Computed values

DFT (PBE) gives cubic lanthanum aluminate (+1.6% isotropic strain within the (001) plane) a volume per atom of 11.4 Å³/atom. When unstrained LaAlO3 (Pm-3m) is measured, the volume is 11.11 Å³/atom (diffraction).
PBE+D3(BJ) gives orthorhombic W2Se3Te [Imm2, No. 44] (-2.4% isotropic strain within the (010) plane) a volume per atom of 20.3 Å³/atom.
DFT (PBE) predicts that Ta3AlC2 [P63/mmc] has a volume per atom of 13.2 Å³/atom. In experiments on Ta3AlC2 (P63/mmc), the volume is 13.18 Å³/atom (293 K, diffraction).
MACE-MPA-0 (machine-learned potential) gives BaCu2O2 [I41/amd] a volume per atom of 16.9 Å³/atom. Experiment gives BaCu2O2 (I41/amd) a volume of 16.48 Å³/atom (diffraction).
DFT (PBE) gives cubic Al3InP4 [P-43m, No. 215] a volume per atom of 22.1 Å³/atom.
DFT (PBEsol) predicts that Ca3VSe4 [Pm-3m] has a volume per atom of 23.3 Å³/atom.
PET-OMAD-S (machine-learned potential) predicts that monoclinic Y3In2Al3N8 [Cm, No. 8] has a volume per atom of 11.7 Å³/atom.
DFT (PBE) gives tetragonal Ge5HfN8 [I-4, No. 82] a volume per atom of 12.4 Å³/atom.
DFT (PBE) predicts that orthorhombic GaAl2As3 [Imm2, No. 44] has a volume per atom of 23.6 Å³/atom.
DFT (PBEsol) predicts that Li4Co4PAs3 [Amm2] has a volume per atom of 13.5 Å³/atom.
SevenNet-0 (machine-learned potential) gives rhombohedral CrFeO3 [R3c, No. 161] (+2% isotropic strain within the (0001) plane) a volume per atom of 10.6 Å³/atom.
PET-OMAD-S (machine-learned potential) predicts that rhombohedral PtNi3Si4 [R3, No. 146] (-3% isotropic strain within the (0001) plane) has a volume per atom of 11.8 Å³/atom.
PET-MAD-S 1.6 (machine-learned potential) predicts that RbLuS2 [R-3m] has a volume per atom of 26.0 Å³/atom. Measurements on it find a volume of 26.25 Å³/atom (293 K, diffraction).
CHGNet 0.3.0 (machine-learned potential) predicts that δ′-LiAl3 [Pm-3m] has a volume per atom of 16.3 Å³/atom.
DFT-LDA gives rhombohedral ScGaN2 [R-3m, No. 166] a volume per atom of 10.0 Å³/atom.
SevenNet-l3i5 (machine-learned potential) predicts that tetragonal LaScAl2O6 [I-42m, No. 121] has a volume per atom of 10.4 Å³/atom.
PET-OMat-S (machine-learned potential) predicts that hcp Cd [P63/mmc] (remark: doubtful: it relaxed to a cell whose proportions differ from the given one's by over 8%) has a volume per atom of 22.7 Å³/atom. In experiments on it, the volume is 21.59 Å³/atom (diffraction).
r2SCAN meta-GGA predicts that trigonal InAl2As2Bi [P3m1, No. 156] has a volume per atom of 27.5 Å³/atom.
PET-OMAD-S+D3(BJ) (machine-learned potential) predicts that trigonal BaCa2F6 [P-3m1, No. 164] (-0.8% isotropic strain within the (0001) plane) has a volume per atom of 14.9 Å³/atom.
r2SCAN meta-GGA predicts that orthorhombic ZrHfSi2O8 [Imm2, No. 44] has a volume per atom of 10.2 Å³/atom.
PBE+D3 gives cubic cesium hexabromoselenate [Fm-3m, No. 225] ([111] axis strained uniaxially by +2.4%) a volume per atom of 37.3 Å³/atom.
LAK gives hexagonal NaPt3Al [P6/mmm, No. 191] a volume per atom of 17.9 Å³/atom.
DFT (PBEsol) gives cubic MoGe [P213, No. 198] a volume per atom of 15.1 Å³/atom.
DFT (PBEsol) predicts that tetragonal Hg5Se4Te [I-4m2, No. 119] ([001] axis strained uniaxially by -3%) has a volume per atom of 29.9 Å³/atom.
PBE+D3 predicts that tetragonal Li2PbIn [P4/mmm, No. 123] has a volume per atom of 20.2 Å³/atom.
DFT (PBE) gives LaZnSbS [P4/nmm] a volume per atom of 25.7 Å³/atom.
PET-OMat-S (machine-learned potential) gives monoclinic Ag2Cu3Al3 [C2/m, No. 12] (4 GPa) a volume per atom of 14.1 Å³/atom.
DFT (PBEsol) predicts that cubic cadmium thiogallate [Fd-3m, No. 227] has a volume per atom of 20.0 Å³/atom. In the lab, CdGa2S4 (I-4) shows a volume of 22.37 Å³/atom (diffraction).
PET-OMat-S (machine-learned potential) predicts that trigonal CdHgBe2S4 [P3m1, No. 156] ([0001] axis strained uniaxially by +0.75%) has a volume per atom of 20.1 Å³/atom.
DFT (PBE) gives CaCoO2 [P4/mmm] a volume per atom of 11.7 Å³/atom.
rSCAN predicts that rhombohedral BiAlO3 [R3m, No. 160] has a volume per atom of 12.8 Å³/atom.
DFT (PBEsol) predicts that trigonal SnGe2SeTe2 [P3m1, No. 156] has a volume per atom of 26.2 Å³/atom.